At the WC level, wurtzite AlN (space group P63mc, No. 186) (+3.6% uniaxial strain along [11-20], other dimensions held) shows a theoretical Eg (direct) of 3.586 eV. Measurements on unstrained AlN (wurtzite, P63mc) find a band gap of 6.2 eV (298 K).
At the HSE06@PBE level, AlB5N6 (space group R3, No. 146) (at 6 GPa) shows a theoretical Eg (direct) of 7.036 eV.
At the r2SCAN level, WMoO6 (space group P21, No. 4) shows a theoretical Eg (direct) of 1.754 eV.
According to HSE06, wurtzite CuI (space group P63mc) has a theoretical Eg (direct) of 2.666 eV. Experimentally, CuI (F-43m) has a band gap of 2.95 eV.
According to HSE06@PBE, Pb2OS (space group P-4m2, No. 115) has a theoretical Eg (direct) of 1.109 eV.
According to LAK, NaKCl2 (space group R-3m, No. 166) has a theoretical Eg (direct) of 5.885 eV.
According to PBEsol, Tl3AsSe3 (space group R3m, No. 160) has a theoretical Eg (direct) of 0.282 eV. Measurements on it find a band gap of 1.3 eV.
According to HSE06+D3(BJ), M-type YTaO4 has a theoretical Eg (direct) of 5.858 eV. In experiments on it, the optical gap is 5.0 eV (single crystal, absorption edge from Tauc plots of polarized transmittance).
According to HSE06, SnSiO4 (space group Cmmm, No. 65) has a theoretical Eg (direct) of 3.737 eV.
At the HSEsol level, W2MoSi6 (space group C222, No. 21) (-2.4% biaxial strain in the (010) plane) shows a theoretical Eg (direct) of 0.827 eV.
According to PBE0@PBE, Sn3Si5 (space group C2/c) (-3.6% uniaxial strain along [100], other dimensions held) has a theoretical Eg (direct) of 1.367 eV.
According to GLLB-SC, ZnTe (space group P63mc, No. 186) has a theoretical Eg (direct) of 1.757 eV. When ZnTe (F-43m) is measured, the band gap is 2.39 eV (2 K).
At the PBE level, CaTiO3 (space group R3m) shows a theoretical Eg (direct) of 3.099 eV. Experiment gives CaTiO3 (orthorhombic perovskite, Pnma) a smallest direct gap of 3.5 eV (Gamma-Gamma, approximate).
According to GW (G₀W₀@PBE), Sn2GeSiO8 (space group Cmm2) has a theoretical Eg (direct) of 2.710 eV.
At the HSE06@PBE level, LiAsWO6 (space group Imma, No. 74) shows a theoretical Eg (direct) of 4.506 eV.
At the r2SCAN level, zinc-blende CdSe (+1.5% biaxial strain in the (111) plane) shows a theoretical Eg (direct) of 0.904 eV. Measurements on unstrained CdSe (sphalerite, F-43m) find a band gap of 1.7 eV (300 K, direct).
According to HSE06@PBE, W2SeTe3 (space group P3m1, No. 156) (-2.4% biaxial strain in the (0001) plane) has a theoretical Eg (direct) of 1.561 eV.
According to HSE06, Al5InN6 (space group P31m, No. 157) (-1.5% biaxial strain in the (0001) plane) has a theoretical Eg (direct) of 4.265 eV.
According to GFN1-xTB (tight binding), GeSi2 (space group C2/m, No. 12) (+3.6% uniaxial strain along [100], other dimensions held) has a theoretical Eg (direct) of 0.707 eV.
At the RPBE level, B1 PbTe (+2.4% uniaxial strain along [001], other dimensions held) shows a theoretical Eg (direct) of 0.763 eV. Experimentally, unstrained PbTe (rocksalt, Fm-3m) has a smallest direct gap of 0.32 eV (300 K, direct).
According to HSE06@PBE, In5GaAl2N8 (space group Cm) (-3.6% biaxial strain in the (001) plane) has a theoretical Eg (direct) of 1.590 eV.
According to HSE06@PBE, Ge5SiN8 (space group F-43m, No. 216) (+0.5% uniaxial strain along [001]) has a theoretical Eg (direct) of 2.990 eV.
According to PBE, Y6ScAlN8 (space group P2/m, No. 10) (+1.5% uniaxial strain along [100]) has a theoretical Eg (direct) of 0.230 eV.
At the PBE+D3(BJ) level, 2H-WSe2 (space group P63/mmc, No. 194) (-1.2% biaxial strain in the (0001) plane) shows a theoretical Eg (direct) of 1.722 eV. As measured, unstrained WSe2 (P63/mmc) has a smallest direct gap of 1.62 eV (300 K, piezoreflectance).
At the GW (G₀W₀@LDA) level, zinc-blende InP (space group F-43m) shows a theoretical Eg (direct) of 0.996 eV. Experiment gives it a band gap of 1.35 eV (sphalerite, at Γ).
According to HSE06, 2H-YCuO2 (space group P63/mmc) has a theoretical Eg (direct) of 4.271 eV.
According to GW (G₀W₀@PBE), WMoSe4 (space group P-6m2, No. 187) (remark: doubtful) has a theoretical Eg (direct) of 1.673 eV. Experiment gives WMoSe4 (alloy, P63/mmc) a smallest direct gap of 1.6 eV (80 K, reflectance).
According to GW (G₀W₀@PBE), HfZrO4 (space group P-4m2, No. 115) (+1.5% biaxial strain in the (001) plane) has a theoretical Eg (direct) of 5.687 eV.
According to GW (G₀W₀@PBE), zinc blende ZnS (space group F-43m) has a theoretical Eg (direct) of 3.510 eV. Experiment gives it a band gap of 3.6 eV (β, 0 K).
At the HSE06 level, diamond cubic Si shows a theoretical Eg (direct) of 3.371 eV. In the lab, Si (Fd-3m) shows a smallest direct gap of 3.5 eV (single crystal, approximate).
According to PBE, a sheet of InSe has a theoretical Eg (direct) of 1.464 eV.
At the GLLB-SC level, CdCN2 (space group R-3m, No. 166) shows a theoretical Eg (direct) of 3.993 eV.